Computed values

Within r2SCAN+rVV10, CsBa2Br5 (P2_1/c) is found to have an atomic volume of 37 Å^3/atom. Experimentally, it has a volume of 37.36 Å³/atom (diffraction).
Ni4ZnSn (C2/m) was studied in r2SCAN meta-GGA, where its width of the hyperbolic region equals 0.00 eV and its mean interband ε″ (800–2500 nm) equals 30.
Within r2SCAN meta-GGA, Li5TaO5 (C2/m) is found to have an elastic constant C46 of 10.1 GPa.
Within r2SCAN meta-GGA, Ca6AgSi2 (Immm) is found to have a plasma energy ħω_p of 1.69 eV, a r.m.s. Fermi speed of 2.85 ×10⁵ m/s, a ρλ of 54.4 ×10⁻¹⁶ Ω m², a smallest principal plasma frequency of 1.05 eV, a ħω_p (max) of 2.22 eV and a product of resistivity and electron mean free path along the most favourable axis of 35.6 ×10⁻¹⁶ Ω m².
Within r2SCAN meta-GGA, Ba8PtAu4 (R-3m) is found to have a plasma energy ħω_p of 1.73 eV, a r.m.s. Fermi speed of 3.11 ×10⁵ m/s, a ρλ of 55.4 ×10⁻¹⁶ Ω m², a smallest principal plasma frequency of 1.61 eV, a ħω_p (max) of 1.97 eV and a product of resistivity and electron mean free path along the most favourable axis of 47.3 ×10⁻¹⁶ Ω m².
Sr2PtGe (P21/m) was studied in r2SCAN meta-GGA, where its Re εr at 633 nm wavelength equals 1.2 and its imaginary part of the dielectric function at 633 nm equals 11.
NiRh2Sn4 (C2/m) was studied in r2SCAN meta-GGA, where its average partial charge on nickel by Bader partitioning equals -0.34 e, its average partial charge on rhodium by Bader partitioning equals -0.77 e and its average partial charge on tin by Bader partitioning equals 0.47 e.
Within r2SCAN+rVV10, CrV3Se8 (R-3m) is found to have a first-neighbor distance r(Cr–Se) of 2.49 angstrom and a first-neighbor distance r(V–Se) of 2.49 angstrom.
Within r2SCAN meta-GGA, NbBe3 (R-3m) is found to have a plasma energy ħω_p of 3.28 eV, a r.m.s. Fermi speed of 3.92 ×10⁵ m/s, a ρλ of 19.2 ×10⁻¹⁶ Ω m², a smallest principal plasma frequency of 2.84 eV, a ħω_p (max) of 3.48 eV and a product of resistivity and electron mean free path along the most favourable axis of 17.4 ×10⁻¹⁶ Ω m².
Ca3Zn4Ge2 (C2/m) was studied in r2SCAN meta-GGA, where its elastic constant C11 equals 95.3 GPa, its elastic constant C12 equals 33.9 GPa, its elastic constant C13 equals 25.4 GPa, its elastic constant C22 equals 139 GPa, its elastic constant C23 equals 28.9 GPa and its elastic constant C33 equals 106 GPa.
Within r2SCAN meta-GGA, Hf2TiIn (I4/mmm) is found to have a plasma energy ħω_p of 2.59 eV, a r.m.s. Fermi speed of 2.90 ×10⁵ m/s, a ρλ of 22.9 ×10⁻¹⁶ Ω m², a smallest principal plasma frequency of 1.56 eV, a ħω_p (max) of 2.97 eV and a product of resistivity and electron mean free path along the most favourable axis of 17.9 ×10⁻¹⁶ Ω m².
Within HSE06 hybrid DFT, Zn3MnO4 (Pmn2_1) is found to have a largest sphere-integrated Mn moment magnitude of 4.08 μB.
Within r2SCAN+U, VOF (vanadium(III) oxyfluoride) (Pnma) is found to have an electron effective mass for density of states calculations of 2.6 m_0, an effective density of states in the conduction band at room temperature of 1e+20 cm^-3, a splitting between the lowest CB and the next like-spin CB of 0.44 eV, an E_CBM(opposite spin) − E_CBM of 1.29 eV, a hole mass of 5.1 m_0 and a mh* (DOS) of 5.2 m_0.
LuNi5Sn (Pnma) was studied in r2SCAN meta-GGA, where its magnetization M equals 0.2 μB/atom.
Within r2SCAN meta-GGA, BaB4O6F2 (Cc) is found to have a formation energy per atom of -2.9 eV/atom.
Mn4CrS8 (R-3m) was studied in r2SCAN meta-GGA, where its d ln M/d ln V equals 0.50 and its bulk modulus −V(∂P/∂V) equals 58.5 GPa.